Formula	Space group	System	Functional	Remark	Result	measured
YbNaO2	R-3m, rhombohedral	-	HSE06	4f levels left out	theoretical band gap E_g 5.88 eV	band gap = 4.5 eV (optical absorption)
Zn3Hg2MgS6	Cm, monoclinic	-	LDA	-	conduction-band effective mass 0.13 m_e	-
Nb4Mo	I4/m	-	PET-OMat-S (machine-learned potential)	-	enthalpy of formation -0.04 eV/atom	-
LiMgBa6	I4/mmm, tetragonal	-	HSE06	-	c33 16.06 GPa; c44 8.99 GPa; Poisson's ratio from the Hill-averaged bulk and shear moduli 0.208; longitudinal wave velocity of the polycrystalline aggregate 2.472 km/s; v_t (polycrystal) 1.500 km/s; Debye temperature derived from elastic moduli 129.3 K	-
Sc4SeO2	R-3m, rhombohedral	-	SevenNet-0 (machine-learned potential)	doubtful: it relaxed to a cell whose proportions differ from the given one's by over 8%	c44 40.37 GPa; Poisson's ratio from the Hill-averaged bulk and shear moduli 0.397; longitudinal wave velocity of the polycrystalline aggregate 7.187 km/s; v_t (polycrystal) 2.966 km/s; Debye temperature derived from elastic moduli 405.0 K	-
AgNiCo3Nb	Cm, monoclinic	Cm ordering, 42% unlike pairs	optPBE-vdW	-	electronic density of states near the Fermi level (within about 0.4 eV) 1.167 states/eV per atom; spin polarisation in the vicinity of the Fermi level -32.26 %; maximum atom-resolved spin moment 0.705 Bohr magnetons	-
NiCrW	Imma, orthorhombic	+2% (010) biaxial strain, out-of-plane dimension fixed	PBEsol	-	electronic density of states near the Fermi level (within about 0.2 eV) 1.185 states/eV per atom; energy difference ΔE with respect to the unstrained lattice 19.18 meV atom⁻¹; ⟨σ_∥⟩ (tension positive) 12.04 GPa	-
C24H12B2N4S4	P-1	at 0.5 GPa	r2SCAN+D3(BJ)	-	frequency of the lowest Γ-point optical mode (negative values denote imaginary frequencies) 36.65 1/cm	-
BiIn2Te	R-3m, rhombohedral	-	LDA	-	electronic density of states near the Fermi level (within about 0.2 eV) 0.360 states/eV per atom; average band velocity magnitude at E_F 10.37 10⁵ m/s	-
SnLu2Se	R-3m, rhombohedral	-	r2SCAN+D3(BJ)-ATM	-	enthalpy of formation -1.29 eV/atom	-
BiCuO2	R-3m	-	MACE-MPA-0 (machine-learned potential)	-	arithmetic mean of the Voigt and Reuss shear moduli 20.09 GPa; Hill Young's modulus E_H 55.81 GPa; c11 107.9 GPa; c12 55.07 GPa; c13 73.50 GPa; c33 163.1 GPa	-
ScAgV2O7	C2	-	MN12-SX	-	theoretical E_g^dir 3.725 eV	-
LiSbS2	Pnma, orthorhombic	-	evGW@r2SCAN	-	theoretical band gap E_g 2.90 eV	-
C24H16S2	P21/c, monoclinic	external pressure of 1 GPa	SCC-DFTB+LJ (tight binding)	doubtful	hole effective mass (harmonic mean over directions) 5.872 m_e	-
Ir2Pd3PtFe2	Pmmm, orthorhombic	-	optB88-vdW	-	electronic density of states near the Fermi level (within about 0.2 eV) 1.089 states/eV per atom; spin polarisation in the vicinity of the Fermi level -11.48 %; maximum atom-resolved spin moment 3.056 Bohr magnetons	-
Al3Ga5N4As4	R3m, rhombohedral	-	r2SCAN	-	mean atomic volume 16.5 Å³/atom	-
TiRu4Ta3	I4/mmm, tetragonal	-	r2SCAN+rVV10+SOC	-	enthalpy of formation -0.48 eV/atom	-
Pt3Ti3Ge2Si	Imm2, orthorhombic	+0.8% biaxial strain parallel to (001)	r2SCAN	-	hole effective mass (harmonic mean over directions) 0.665 m_e; energy difference ΔE with respect to the unstrained lattice 1.340 meV atom⁻¹; ⟨σ_∥⟩ (tension positive) 1.646 GPa	-
cubic antiperovskite SnSr3O	-	-	GAM	-	longitudinal wave velocity of the polycrystalline aggregate 4.118 km/s; v_t (polycrystal) 2.567 km/s; Debye temperature derived from elastic moduli 274.2 K	-
C10H14O4Pt	P-1, triclinic	-	MVS	doubtful	conduction-band effective mass 2.63 m_e	-
InCdAsTe	R3m, rhombohedral	-	r2SCAN	-	theoretical band gap E_g 0.00 eV	-
C8H20AsLiO4	C2/c, monoclinic	-	r2SCAN+D3(BJ)	doubtful: the result may have an error that comes from the set-up or the analysis	maximum atom-resolved spin moment 1.055 Bohr magnetons	-
Cd5ZnHg6Se4Te8	Fmm2, orthorhombic	under +1.2% shear between [100] and [010]	r2SCAN	-	energy difference ΔE with respect to the unstrained lattice 0.137 meV atom⁻¹; shear stress τ 0.110 GPa	-
Ti6CuGa2	P-62m	-	r2SCAN	-	electronic density of states near the Fermi level (within about 0.2 eV) 0.964 states/eV per atom	-